| Crystal | Symmetry | System | experiment | Method | Mean atomic volume [Å³ per atom] |
|---|---|---|---|---|---|
| HgGeS | P2_1/m | - | - | r²SCAN+rVV10 | 24.3 |
| Mn5HgTl2Rb2Te8 | P2_12_12 | - | - | r²SCAN+rVV10 | 32.1 |
| scandium zirconium phosphide (Sc4ZrP5) | P6_3/mmc | - | - | r²SCAN | 18.8 |
| Cs2Hf3O8 | P2_1/m | - | - | r²SCAN0 | 21.5 |
| BaI2 | Pa-3 | - | BaI2 (Pnma): volume = 42.18 Å³/atom (diffraction) | HSE | 51.2 |
| hafnium titanium tin boride (Hf2TiSnB4) | R-3m | - | - | GGA-PBEsol | 12.1 |
| AlInAuCuTe4 | I-4 | - | - | r²SCAN | 30.1 |
| nickel palladium phosphide (NiPdP4) | P-1 | - | - | r²SCAN+rVV10 | 15.6 |
| AlSbSe3 | Cmc2_1 | - | - | r²SCAN+rVV10 | 27.6 |
| orthorhombic MoO3 | - | - | volume = 12.69 Å³/atom (diffraction) | r²SCAN+rVV10 | 12.4 |
| Zn5O4S | P6_3/mmc | - | - | r²SCAN | 10.9 |
| cesium indium bismuth antimonide (CsInBiSb3) | Pnma | - | - | r²SCAN+rVV10 | 38.5 |
| Nb4As3N | P6_3/mmc | - | - | r²SCAN | 15.9 |
| Cu3K2S2I | R-3m | - | - | r²SCAN+rVV10 | 27.6 |
| lithium tungsten oxide (Li4W3O8) | R3m | - | - | GGA-PBEsol | 9.4 |
| BiInS2 | Pnma | no spin | - | r²SCAN+rVV10 | 26.9 |
| AlGaCs4Sb2Te2 | C2 | - | - | r²SCAN | 44.3 |
| Sc3Mg2AlB12 | P6/mmm | - | - | r²SCAN | 9.6 |
| barium tantalum oxide (Ba2Ta2O7) | Cmcm | - | - | HSE | 14.8 |
| RaNiO3 | P63/mmc | - | - | r²SCAN | 14.0 |
| Sn5Se4S | R3m | - | - | r²SCAN+rVV10 | 26.7 |
| Be2Sr8GeSi5B4O28 | P-4 | - | - | r²SCAN | 11.9 |
| rubidium manganese nitride (RbMnN2) | Cmce | - | - | r²SCAN | 17.0 |
| Bi2SF4 | R-3m | - | - | HSE06+D3 | 14.6 |
| CrNb2O6 | P42/mnm | - | - | r²SCAN | 11.1 |
| ZnSnN2 | P-4m2 | - | - | HSE | 13.4 |
| pilsenite (Bi4Te3) | R-3m | - | volume = 34.22 Å³/atom (diffraction) | r²SCAN+D4 | 33.8 |
| triclinic IrTe2 | P-1 | - | IrTe2 (C2): volume = 23.77 Å³/atom (100 K, diffraction) | r²SCAN+rVV10 | 24.3 |
| Ag-Zn-Al compound Ag3Zn5Al3 | R3m | - | - | r²SCAN | 15.5 |
| Nb2SiTe4 | P21/c | no spin | - | r²SCAN+rVV10 | 26.1 |
| CsCl-type BeCu | - | - | volume = 9.82 Å³/atom (diffraction) | r²SCAN+rVV10 | 9.5 |
| Mg4Zr15O34 | P-1 | - | - | r²SCAN | 11.6 |